Computed values

At the DFT-PBE level, the (110) surface of B2 ScAg [Pm-3m] (7.3 Å film) shows a mean nearest-neighbour distance of 2.902 angstrom, a slab thickness between the outermost nuclei of 4.795 angstrom and a closest atom–atom distance of 2.855 angstrom.

At the rVV10 level, PtMo3Te2Se6 [Pm] (remark: doubtful: the cell and its end members may not have kept one structure) shows a ΔH_mix relative to PtMo3Te8 (Pmm2) and PtMo3Se8 (Pmm2) of -13.72 meV atom⁻¹.

At the HSEsol level, ordered GaP0.5As0.5 [P3m1] shows a theoretical largest energy gap near the Fermi level of 1.737 eV and a theoretical energy separation between the highest filled and lowest empty states of 1.737 eV. When GaP0.5As0.5 (alloy, F-43m) is measured, the band gap is 2.0 eV (300 K).

At the MACE-MPA-0 (machine-learned potential) level, Ir3RuSe8 [R-3] shows a volume per atom of 18 Å^3/atom.

At the optB88-vdW level, a 2D form of HfSn2Se6 [C2/m] (1L) shows an electron affinity χ of 6.0 eV.

According to DFT-PBEsol, vanadium incorporated on the Si sublattice (site 1 of 2) in MgZnSi2O6 [R3] (7.14% V doping) has a length of lattice vector a of 4.772 angstrom, a lattice parameter c of 13.70 angstrom, an average distance from the dopant site to its 6 nearest neighbors of 1.911 angstrom and a change in average atomic volume of 0.875 %.

At the optB88-vdW level, neutral S on the Sn site (next to 3 Se and 3 Te) in Sn2S2SeTe [P3m1] (-0.75% biaxial strain in the (0001) plane of the ordered structure, 24-atom supercell) shows an electronic density of states near the Fermi level (within about 0.4 eV) of 0.235 states/eV per atom.

According to r²SCAN+rVV10, the (010) facet of Ta4WTiC6 [C2/m] (4.7 Å slab) has a work function φ of 4.2 eV.

At the DFT (r2SCAN) level, B substituting for C (site 2 of 2) in Si3CGe2 [Cm] (1 in 6) shows a substitutional energy of -0.7 eV.

At the DFT (r2SCAN) level, N incorporated on the C sublattice in a sheet of YCI (12.5% N doping) shows an electronic density of states near the Fermi level (within about 0.4 eV) of 0.218 states/eV per atom.

At the DFT (LDA) level, a thin film exposing the (110) face of Li2AgPb (~9 Å thick, outermost Pb replaced by Na) shows an electronic density of states near the Fermi level (within about 0.2 eV) of 0.389 states/eV per atom.

According to DFT (r2SCAN), Mn2FeNi [P4/mmm] has a net spin moment of 2.0 μB/atom.